- Al$_{2}$O$_{3}$ (space group Pnnm, orthorhombic), (010) facet, film 14.6 angstroms in thickness: r2SCAN calculated E$_{g}$ (direct) 3.776 eV; vs measured: bulk Al2O3 (α (sapphire), R-3c): band gap = 8.8 eV
- Sr$_{2}$HfSnO$_{6}$ (space group I4/m, tetragonal), (100) facet, film 8.5 angstroms in thickness: r²SCAN+D3(BJ) calculated E$_{g}$ (direct) 3.126 eV
- BPS$_{4}$ (space group I$\bar{4}$, tetragonal), (100) facet, film 13.2 angstroms in thickness: r2SCAN calculated E$_{g}$ (direct) 2.573 eV; vs measured: bulk BPS4 (alloy, Ibam): band gap = 3.3 eV (UV-vis-NIR spectroscopy)
- K2S3 (space group Cmc21), (100) surface, 7.1 Å film: PBE0@PBE calculated E$_{g}$ (direct) 3.518 eV
- SnGeBi4Te8 (space group C2/m): PBE0@PBE calculated E$_{g}$ (direct) 1.196 eV
- SnGeSi4 (space group Imm2), (010) surface, 8.0 Å film, hydrogen-capped: HSE06@PBE calculated E$_{g}$ (direct) 1.518 eV
- ZnSiCS (space group R3m, rhombohedral): HSE06@PBE calculated E$_{g}$ (direct) 3.117 eV
- FeC$_{2}$N$_{2}$Te$_{2}$ (space group C2/m, monoclinic): HSE06 calculated E$_{g}$ (direct) 2.575 eV
- B1 AgCl, (001) facet, film 11.2 angstroms in thickness: PBE0@PBE calculated E$_{g}$ (direct) 4.571 eV; vs measured: bulk AgCl (Fm-3m): smallest direct gap = 5.15 eV (single crystal, direct transition at zone centre)
- ordered Mg$_{0.5}$Zn$_{0.5}$O (space group R3m, rhombohedral), (11$\bar{2}$0) facet, film 6.5 angstroms in thickness: HSE03 calculated E$_{g}$ (direct) 3.272 eV; vs measured: Mg0.5Zn0.5O (alloy, P63mc): band gap = 4.5 eV (film)
- beta-ThCl$_{4}$: r2SCAN calculated E$_{g}$ (direct) 4.195 eV
- CaGaGeH (space group P3m1, trigonal), (11$\bar{2}$0) facet, film 4.2 angstroms in thickness: LAK calculated E$_{g}$ (direct) 1.332 eV